{"formula": "trigonal barium hafnium manganese oxide Ba3HfMn2O9", "sg": "P3m1", "xc": "HSE06 hybrid DFT", "E_f [eV per atom]": -2.7}
{"formula": "hexagonal Hf4MgN2Se", "sg": "P-6m2", "xc": "MS0", "atomic volume [Å^3/atom]": 16}
{"formula": "Lu6O3N2", "sg": "C2/m", "case": "-0.75% biaxial strain in the (100) plane", "xc": "GGA-PBEsol", "atomic volume [Å^3/atom]": 14}
{"formula": "orthorhombic BiCu2O2Se2Y", "sg": "Cmm2", "case": "ordered Cmm2 structure", "xc": "SevenNet-0 (machine-learned potential)", "bulk modulus K [GPa]": 75}
{"formula": "Ga6IrTeSe", "sg": "P-62c", "xc": "MACE-MPA-0 (machine-learned potential)", "atomic volume [Å^3/atom]": 20}
{"formula": "B2 GaRh", "xc": "GGA-PBEsol", "E_f [eV per atom]": -0.7, "measured": "formation enthalpy -146 kJ/mol (give or take 0.024, by direct synthesis calorimetry)"}
{"formula": "monoclinic Hf3Se4Te2", "sg": "C2/m", "xc": "r²SCAN+D3(BJ)", "unit cell dimension a [Å]": 14.70, "b lattice parameter [Å]": 3.823, "length of lattice vector c [Å]": 9.141, "ρ_calc [g cm⁻³]": 7.479, "avg. NN distance rNN [Å]": 2.708, "conventional unit cell angle β [°]": 106.9}
{"formula": "tetragonal iron zinc silicide Fe2ZnSi", "sg": "P4/mmm", "case": "under uniaxial strain of +3% in the [001] direction", "xc": "PBEsol+SOC", "mean density of states in a window of roughly ±0.2 eV centred on EF [states/eV per atom]": 0.942, "largest local spin magnetic moment μ_spin [Bohr magnetons]": 0.725, "largest magnitude of the atomic orbital moment μL [Bohr magnetons]": 0.032}
{"formula": "hexagonal intermetallic Co3Ni", "sg": "P-6m2", "xc": "mBEEF", "mean density of states in a window of roughly ±0.2 eV centred on EF [states/eV per atom]": 0.750, "average Fermi velocity [10⁵ m/s]": 3.740, "spin polarization around the Fermi energy [%]": -65.89, "largest local spin magnetic moment μ_spin [Bohr magnetons]": 1.796}
{"formula": "tetragonal zinc aluminum telluride (ZnAl2Te4)", "sg": "P-42m", "xc": "HSE06 hybrid DFT", "C33 [GPa]": 54.16, "C44 [GPa]": 27.97, "Poisson's ratio νH in the Hill approximation": 0.246, "longitudinal wave velocity of the polycrystalline aggregate [km s⁻¹]": 3.694, "shear sound speed (polycrystalline) [km s⁻¹]": 2.144, "Debye temperature ΘD from the average sound velocity [K]": 226.0}
{"formula": "Cr3Ru", "sg": "Cmcm", "xc": "PBEsol+DMFT", "highest long-lived on-site d-electron moment in the paramagnetic (PM) phase [Bohr magnetons]": 0.426, "largest instantaneous d-shell moment m_inst [Bohr magnetons]": 2.046, "quasiparticle mass enhancement 1/Z": 1.364}
{"formula": "monoclinic GeP6Si2Zn3", "sg": "C2", "xc": "GGA-PBEsol", "hole eff. mass (directional harmonic avg.) [m_e]": 0.237}